- Bi$_{2}$Ba$_{4}$S in I4/mmm, no. 139: r2SCAN+rVV10 (remark: has imaginary modes; without LO-TO splitting) highest zone-center phonon frequency 281 cm-1
- Na2Ta4O11 in R-3c: r2SCAN (remark: without LO-TO splitting) highest zone-center phonon frequency 893 cm-1
- half-Heusler PbPdZr: r2SCAN (remark: without LO-TO splitting) highest zone-center phonon frequency 184 cm-1
- Pd$_{3}$K$_{2}$S$_{4}$ in Fddd, no. 70: r2SCAN (remark: without LO-TO splitting) highest zone-center phonon frequency 359 cm-1
- TiAg$_{2}$Te$_{3}$O$_{12}$ in C2/m, no. 12: r2SCAN (remark: has imaginary modes; without LO-TO splitting) highest zone-center phonon frequency 863 cm-1
- VCsS$_{2}$ in C2/c, no. 15: r2SCAN+rVV10 (remark: without LO-TO splitting) highest zone-center phonon frequency 469 cm-1
- C2H6N4O4PRb in Fdd2: r2SCAN+rVV10 (remark: without LO-TO splitting) highest zone-center phonon frequency 3563 cm-1
- SrGe$_{2}$P$_{2}$ in R$\bar{3}$m, no. 166: r2SCAN+rVV10 (remark: without LO-TO splitting) highest zone-center phonon frequency 315 cm-1
- K$_{2}$P$_{3}$ in Fddd, no. 70: r2SCAN+rVV10 (remark: without LO-TO splitting) highest zone-center phonon frequency 517 cm-1
- ZrS$_{2}$ in R$\bar{3}$m, no. 166: r2SCAN+rVV10 (remark: without LO-TO splitting) highest zone-center phonon frequency 325 cm-1; vs experimental value: ZrS2 (P-3m1): highest zone-centre phonon 335 cm⁻¹ (Raman at room temperature)
- CuS$_{2}$F in C222$_{1}$, no. 20: r2SCAN+rVV10 (remark: without LO-TO splitting) highest zone-center phonon frequency 655 cm-1
- MgGaMoO4 in Imma: r2SCAN+U (remark: without LO-TO splitting) highest zone-center phonon frequency 715 cm-1
- Na2Mg(SO3)2·2H2O in P-1: r2SCAN+rVV10 (remark: without LO-TO splitting) highest zone-center phonon frequency 3296 cm-1
- Ba$_{6}$TeSe$_{5}$ in C2/m, no. 12: r2SCAN+rVV10 (remark: without LO-TO splitting) highest zone-center phonon frequency 136 cm-1
- ZrMnCuS$_{4}$ in Imma, no. 74: r2SCAN (remark: without LO-TO splitting) highest zone-center phonon frequency 377 cm-1
- beta-LiNaSO$_{4}$ in P31c, no. 159: r2SCAN (remark: without LO-TO splitting) highest zone-center phonon frequency 1219 cm-1
- K$_{2}$PdS$_{2}$O$_{8}$ in P$\bar{1}$, no. 2: r2SCAN (remark: without LO-TO splitting) highest zone-center phonon frequency 1246 cm-1
- CrCeNa$_{2}$F$_{8}$ in P$\bar{1}$, no. 2: r2SCAN+U (remark: has imaginary modes; without LO-TO splitting) highest zone-center phonon frequency 551 cm-1
- WTiO$_{4}$ in P2/m, no. 10: r2SCAN+U (remark: without LO-TO splitting) highest zone-center phonon frequency 792 cm-1
- ScAgBaTe$_{3}$ in P2$_{1}$/m, no. 11: r2SCAN+rVV10 (remark: without LO-TO splitting) highest zone-center phonon frequency 225 cm-1
- AlRbF$_{4}$ in P4/mbm, no. 127: r2SCAN (remark: without LO-TO splitting) highest zone-center phonon frequency 677 cm-1
- EuCl$_{3}$ in P2$_{1}$/m, no. 11: r2SCAN+rVV10 (remark: without LO-TO splitting) highest zone-center phonon frequency 240 cm-1
- Ag5(BF4)F4 in I-4: r2SCAN (remark: without LO-TO splitting) highest zone-center phonon frequency 1046 cm-1
- Ba2Nb15O32 in R-3: r2SCAN (remark: without LO-TO splitting) highest zone-center phonon frequency 784 cm-1
- ordered Rb$_{1.5}$Na$_{0.5}$ThS$_{3}$ in C2/m, no. 12: r2SCAN+rVV10 (remark: without LO-TO splitting) highest zone-center phonon frequency 304 cm-1
- Ba2H2Se in P-3m1: r2SCAN+rVV10 (remark: without LO-TO splitting) highest zone-center phonon frequency 768 cm-1
- MnZrSi in Pnma, no. 62: r2SCAN (remark: without LO-TO splitting) highest zone-center phonon frequency 379 cm-1
- Ga$_{3}$Li$_{4}$Si$_{3}$O$_{12}$Cl in P$\bar{4}$3n, no. 218: r2SCAN (remark: without LO-TO splitting) highest zone-center phonon frequency 1019 cm-1
- Zn$_{3}$As$_{2}$O$_{6}$ in P2$_{1}$/c, no. 14: r2SCAN (remark: without LO-TO splitting) highest zone-center phonon frequency 812 cm-1
- C$_{12}$H$_{16}$CoN$_{2}$O$_{8}$ in Imm2, no. 44: r2SCAN+rVV10 (remark: without LO-TO splitting) highest zone-center phonon frequency 3380 cm-1
- ordered Mg$_{0.5}$Zn$_{0.5}$SiAs$_{2}$ in I$\bar{4}$, no. 82: r2SCAN (remark: without LO-TO splitting) highest zone-center phonon frequency 392 cm-1
- PdBaF$_{6}$ in R$\bar{3}$, no. 148: r2SCAN (remark: without LO-TO splitting) highest zone-center phonon frequency 600 cm-1